First-principles data

formula & symmetry & case & theory & remark & ω$_{max}$(Γ) [cm⁻¹] & experimental value \\
\hline
NaZnAs & P4/nmm & on the lattice of NaZnSb & PET-OMAD-S (machine-learned potential) & without LO-TO splitting & 195 & - \\
zincblende cadmium selenide & F-43m, cubic & - & MACE-MPA-0 (machine-learned potential) & without LO-TO splitting & 146 & zone-centre TO phonon = 169 cm⁻¹ (zincblende, 300 K) \\
orthorhombic chromium monoboride & - & +2% axial strain in the [010] direction & r²SCAN & without LO-TO splitting & 836 & - \\
Hg4SSe2Te & P3m1 & on the lattice of Cd4SSe2Te & SevenNet-0 (machine-learned potential) & without LO-TO splitting & 245 & - \\
tetragonal Ge$_2$SeTe & P4/mmm, tetragonal & under 0.5 GPa & LDA & without LO-TO splitting & 105 & - \\
trigonal tellurium & P3$_1$21, trigonal & +2% equibiaxial strain in (0001) & PBE+D4 & without LO-TO splitting & 137 & unstrained Te (crystalline tellurium, P3121): highest zone-centre phonon = 142 cm⁻¹ (Raman scattering) \\
trigonal Zn$_2$SeTe & P3m1, trigonal & under 6 GPa & Stillinger-Weber (force field) & without LO-TO splitting & 335 & - \\
trigonal Cd$_2$MgO$_3$ & P-3m1, trigonal & -1% equibiaxial strain in (0001) & PBE & without LO-TO splitting & 488 & - \\